compound  space group  system  measured  theory  remark  result
Mg$_{3}$GaAlN$_{4}$  Cc  neutral V$_\text{Mg}$ defect (site 3 of 3), simulation box of 36 atoms  -  DFT-HSE06  -  calculated widest DOS gap near the Fermi level E$_{F}$ 2.642 eV; calculated HOMO-LUMO gap 0.000 eV; largest single-site spin moment (m$_{max}$) 0.434 Bohr magnetons
delafossite AgInO2  R-3m  W substituting for Ag, 1 in 7  undoped AgInO2 (α, delafossite, R-3m): band gap 1.92 eV  r²SCANh  doubtful: the moment doesn't fit the electron count, so bands are partly filled on this k-mesh  calculated widest DOS gap near the Fermi level E$_{F}$ 0.330 eV; calculated HOMO-LUMO gap 0.000 eV; net μ$_{spin}$ per cell 1.25 Bohr magnetons; largest single-site spin moment (m$_{max}$) 0.580 Bohr magnetons
Ag2AlBO4  I-4  -  -  DFT-HSE06  -  calculated widest DOS gap near the Fermi level E$_{F}$ 2.469 eV; calculated HOMO-LUMO gap 2.469 eV
KAgSe  P4/nmm  Au$_\text{Ag}$ defect, 1 out of 8  -  DFT-HSE06  -  calculated widest DOS gap near the Fermi level E$_{F}$ 1.666 eV; calculated HOMO-LUMO gap 1.666 eV
In$_{3}$Ga$_{3}$PAs$_{5}$  Pm  neutral In$_\text{Ga}$ defect (site 2 of 3), simulation box of 24 atoms  -  GW (G0W0 from r²SCAN)  -  calculated widest DOS gap near the Fermi level E$_{F}$ 0.957 eV; calculated HOMO-LUMO gap 0.957 eV
Cd$_{5}$ZnS$_{6}$  Pm  -  -  DFT-HSE06  -  calculated widest DOS gap near the Fermi level E$_{F}$ 2.208 eV; calculated HOMO-LUMO gap 2.208 eV
NiBiF$_{5}$  C2/c  Fe$_\text{Ni}$ defect, 1 out of 4  -  DFT-HSE06  not the ground state; doubtful  calculated widest DOS gap near the Fermi level E$_{F}$ 3.069 eV
stannite CZTS  -  -  -  DFT-HSE06  -  calculated widest DOS gap near the Fermi level E$_{F}$ 1.258 eV; calculated HOMO-LUMO gap 1.258 eV
InGa6As7  Imm2  Be substituting for Ga (site 2 of 3), 1 in 12  -  DFT-HSE06  -  calculated widest DOS gap near the Fermi level E$_{F}$ 1.212 eV; calculated HOMO-LUMO gap 0.000 eV
Mg$_{3}$Pb$_{3}$P$_{2}$TeO$_{14}$  P321  -  band gap 4.96 eV (trigonal)  DFT-PBEsol  -  calculated widest DOS gap near the Fermi level E$_{F}$ 3.394 eV; calculated HOMO-LUMO gap 3.394 eV
Bi$_{2}$Sb$_{4}$S$_{4}$Te$_{5}$  -  Ge$_\text{Bi}$ defect (next to 2 S and 4 Te) in a sheet, 1 out of 4  -  HISS  -  calculated widest DOS gap near the Fermi level E$_{F}$ 0.870 eV; calculated HOMO-LUMO gap 0.326 eV; largest single-site spin moment (m$_{max}$) 0.169 Bohr magnetons
La$_{5}$NO$_{2}$S$_{4}$  P-1  Ge$_\text{N}$ defect, 1 out of 4  -  DFT-PBEsol  -  calculated widest DOS gap near the Fermi level E$_{F}$ 0.827 eV; calculated HOMO-LUMO gap 0.053 eV
Ca$_{5}$Ge$_{3}$O$_{11}$  P-1  Sn$_\text{Ge}$ defect (site 2 of 3), 1 out of 6  -  DD-r²SCANH  -  calculated widest DOS gap near the Fermi level E$_{F}$ 6.540 eV; calculated HOMO-LUMO gap 6.540 eV
wurtzite-stannite Cu$_{2}$CdSiS$_{4}$  -  Nb$_\text{Cd}$ defect, 1 out of 4  undoped Cu2CdSiS4 (orthorhombic, Pmn21): band gap 2.45 eV  DD-RSH-CAM  doubtful  calculated widest DOS gap near the Fermi level E$_{F}$ 1.269 eV
MgZrTiO$_{5}$  Cmc2$_{1}$  Nb$_\text{Ti}$ defect, 1 out of 6  -  DFT-r2SCAN  -  calculated widest DOS gap near the Fermi level E$_{F}$ 3.671 eV; calculated HOMO-LUMO gap 0.000 eV
GaAl$_{6}$P$_{4}$As$_{3}$  Imm2  -  -  DFT-PBEsol  -  calculated widest DOS gap near the Fermi level E$_{F}$ 1.020 eV; calculated HOMO-LUMO gap 1.020 eV
copper diphosphide  P2$_{1}$/c  neutral H$_\text{i}$ defect, simulation box of 24 atoms  undoped CuP2 (P21/c): band gap 1.51 eV (optical absorption edge at room temperature)  DFT-PBEsol  -  calculated widest DOS gap near the Fermi level E$_{F}$ 0.246 eV; calculated HOMO-LUMO gap 0.000 eV
Ca3RuO6  R-3  neutral Cu interstitial, 40-atom cell  -  DFT-HSE06  doubtful  calculated widest DOS gap near the Fermi level E$_{F}$ 0.753 eV; calculated HOMO-LUMO gap 0.753 eV; net μ$_{spin}$ per cell 9 Bohr magnetons; largest single-site spin moment (m$_{max}$) 2.134 Bohr magnetons
zinc-blende ZnS  F-43m  Au substituting for Zn, 12.5% Au  undoped ZnS (β, F-43m): band gap 3.6 eV (0 K)  DFT-HSE06  -  calculated widest DOS gap near the Fermi level E$_{F}$ 2.344 eV; calculated HOMO-LUMO gap 0.000 eV
Mg$_{5}$Ni$_{3}$O$_{8}$  R-3m  neutral V$_\text{Mg}$ defect (site 2 of 3), simulation box of 32 atoms  -  DFT-HSE06  doubtful: the moment doesn't fit the electron count, so bands are partly filled on this k-mesh  calculated widest DOS gap near the Fermi level E$_{F}$ 3.902 eV; calculated HOMO-LUMO gap 0.000 eV; net μ$_{spin}$ per cell 11.5 Bohr magnetons; largest single-site spin moment (m$_{max}$) 1.660 Bohr magnetons
ordered Cs$_{0.5}$Rb$_{1.5}$KAs  P3m1  -  -  DFT-HSE06  -  calculated widest DOS gap near the Fermi level E$_{F}$ 0.529 eV; calculated HOMO-LUMO gap 0.529 eV
NaPSe$_{3}$  P-1  -  -  SG4  -  calculated widest DOS gap near the Fermi level E$_{F}$ 1.123 eV; calculated HOMO-LUMO gap 1.123 eV
Sr2HfPbO6  P21/c  -  -  DFT-r2SCAN  -  calculated widest DOS gap near the Fermi level E$_{F}$ 2.878 eV; calculated HOMO-LUMO gap 2.878 eV
SrCrF$_{4}$  I4/mcm  neutral Sr$_\text{i}$ defect, simulation box of 24 atoms  -  LAK  -  calculated widest DOS gap near the Fermi level E$_{F}$ 0.698 eV; calculated HOMO-LUMO gap 0.698 eV
ordered In$_{0.125}$Ga$_{0.875}$Se$_{0.625}$S$_{0.375}$  P3m1  neutral V$_\text{S}$ defect (site 2 of 3), simulation box of 48 atoms  -  r²SCAN+D3(BJ)-ATM  -  calculated widest DOS gap near the Fermi level E$_{F}$ 1.058 eV; calculated HOMO-LUMO gap 1.058 eV
ScAgSe2  P-3m1  Cd substituting for Ag, 1 in 9  -  DFT-r2SCAN  -  calculated widest DOS gap near the Fermi level E$_{F}$ 0.931 eV; calculated HOMO-LUMO gap 0.000 eV
Cs$_{2}$As$_{3}$  Fmmm  Pb$_\text{As}$ defect (site 2 of 2), 1 out of 18  -  DFT-HSE06  -  calculated widest DOS gap near the Fermi level E$_{F}$ 0.412 eV; calculated HOMO-LUMO gap 0.412 eV; net μ$_{spin}$ per cell 1 Bohr magnetons; largest single-site spin moment (m$_{max}$) 0.150 Bohr magnetons
ordered Cd$_{0.625}$Zn$_{0.375}$S  P3m1  Ag$_\text{Cd}$ defect (site 2 of 5), 1 out of 15  -  DFT-HSE06  -  calculated widest DOS gap near the Fermi level E$_{F}$ 1.979 eV; calculated HOMO-LUMO gap 0.000 eV
1T-PtS2  P-3m1  Te substituting for Pt, 1 in 9  undoped PtS2 (P-3m1): band gap 0.7 eV (powder, quoted from Hulliger)  DFT-r2SCAN  -  calculated widest DOS gap near the Fermi level E$_{F}$ 0.402 eV; calculated HOMO-LUMO gap 0.000 eV
hexagonal lanthanum bromide  -  -  band gap 5.9 eV  DD-RSH-CAM  -  calculated widest DOS gap near the Fermi level E$_{F}$ 5.589 eV; calculated HOMO-LUMO gap 5.589 eV
KScTl2I6  R3  Br substituting for I (site 1 of 2), 1 in 18  -  WC  -  calculated widest DOS gap near the Fermi level E$_{F}$ 2.213 eV; calculated HOMO-LUMO gap 2.213 eV
sodium hexafluorostannate  P-31m  Pb$_\text{Na}$ defect, 1 out of 6  -  DFT-PBEsol  -  calculated widest DOS gap near the Fermi level E$_{F}$ 3.877 eV; calculated HOMO-LUMO gap 0.000 eV